| Formula | Space group | System | Theory | Remark | Result | experimental value |
|---|---|---|---|---|---|---|
| L12 YPt3 | Pm-3m | - | DFT-PBEsol | without LO-TO splitting | highest zone-center phonon frequency 204 cm-1 | - |
| Mn₂Co₃Si | P6₃/mmc, No. 194 | - | rMS-RPBEl | - | density of states within about 0.4 eV of the Fermi level 0.855 states/eV per atom; spin polarisation near the Fermi level -50.78 %; largest spin moment on one atom 3.648 μB | - |
| SiSb3 | R-3m | - | MS2 | - | volume 26.8 Å³/atom | - |
| SrPd₃Au₂ | P6/mmm, No. 191 | - | PBEsol+DMFT | - | largest lasting moment of a d shell in the paramagnet 0.034 μB; largest instantaneous moment of a d shell 0.576 μB; mass enhancement of the quasiparticles 1.039 | - |
| C₂H₄P₄ | Cc, No. 9 | - | MS-B86bl | - | computed smallest direct gap 2.595 eV | - |
| CsRb₂Co₃F₉ | C2, No. 5 | - | DFT-r2SCAN | - | largest spin moment on one atom 2.780 μB | - |
| ZrPd₆Ga | Cmmm, No. 65 | ordered variant in P4/mmm | DFT-r2SCAN | - | density of states within about 0.4 eV of the Fermi level 0.381 states/eV per atom | - |
| MoW₅Ir₄Ni₂ | Cm, No. 8 | +1.2% isotropic strain within the (001) plane | PET-OMAD-S (machine-learned potential) | - | energy relative to the unstrained cell 4.671 meV/atom; mean in-plane stress, positive in tension 4.386 GPa | - |
| PdSn₃ | Pmmn, No. 59 | +1% isotropic strain within the (001) plane | TASK | doubtful: the k-mesh, or the interpolation on it, may be too coarse | density of states within about 0.2 eV of the Fermi level 0.406 states/eV per atom | - |
| Hg₄ZnSe₂Te₃ | R3m, No. 160 | +3% [0001]/[1-100] shear strain | DFT-r2SCAN | - | mean distance to the nearest neighbour 2.715 Å; shortest distance from Hg to its first shell of neighbours 2.660 Å; longest distance from Hg to its first shell of neighbours 2.814 Å | - |
| 2H-CuGaO₂ | P6₃/mmc, No. 194 | - | MACE-MPA-0 (machine-learned potential) | without LO-TO splitting | highest zone-center phonon frequency 663 cm-1 | CuGaO2 (rhombohedral delafossite, R-3m): highest zone-centre phonon = 729 cm⁻¹ (Raman spectroscopy) |
| InGa₃Al₄N₈ | P3m1, No. 156 | under an applied pressure of 6 GPa | DFT-HSE06 | - | volume 11.0 Å³/atom | - |
| C₃H₃BrN₂S₃ | P2₁/m, No. 11 | - | rVV10 | - | volume 16.0 Å³/atom | - |
| NaScSe₂ | P6₃/mmc, No. 194 | - | DFT-HSE06 | - | computed smallest direct gap 3.011 eV | - |
| Ba4CaO5 | I4/m | - | rigid-ion Morse (force field) | - | volume 19.3 Å³/atom | - |
| rutile SnO2 | P42/mnm | -2.25% biaxial strain in the (100) plane | TASK | - | mean electron effective mass 0.27 m_e | unstrained SnO2 (P42/mnm): electron mass = 0.3 m_e (density-of-states) |
| Co₂AgRu₄ | Imm2, No. 44 | - | DFT-PBEsol | doubtful | net magnetic moment 0.24 μB/atom | - |
| C6NH6Br3 | P21/m | -3% biaxial strain in the (001) plane, other dimensions held | HSE06@PBE | - | computed band gap 4.41 eV | - |
| TiZr2C2 | Immm | - | DFT-r2SCAN | - | lattice constant a 3.224 Å; lattice constant b 4.708 Å; lattice constant c 9.511 Å; density 5.850 g/cm³; mean distance to the nearest neighbour 2.227 Å; shortest distance from Ti to its first shell of neighbours 2.215 Å | - |
| FeCo₂PtN | P4/mmm, No. 123 | under an applied pressure of 3 GPa | DFT-PBEsol | - | volume 10.6 Å³/atom | - |
| HfZrPt₁₂In₂ | I4/mmm, No. 139 | +1.5% isotropic strain within the (110) plane | PET-MAD-S 1.6 (machine-learned potential) | - | volume 16.5 Å³/atom | - |
| RuAl₂ | Fm-3m, No. 225 | - | DFT-r2SCAN | - | bulk modulus 137 GPa | - |
| La₄PdAg₃ | Pmm2, No. 25 | -0.75% isotropic strain within the (001) plane | DFT-HSE06 | - | density of states within about 0.2 eV of the Fermi level 0.749 states/eV per atom; energy relative to the unstrained cell 0.495 meV/atom; mean in-plane stress, positive in tension -0.366 GPa | - |
| FePt4AgGa2 | P4/mmm | - | DFT-PBEsol | not the ground state | net magnetic moment 0.44 μB/atom | - |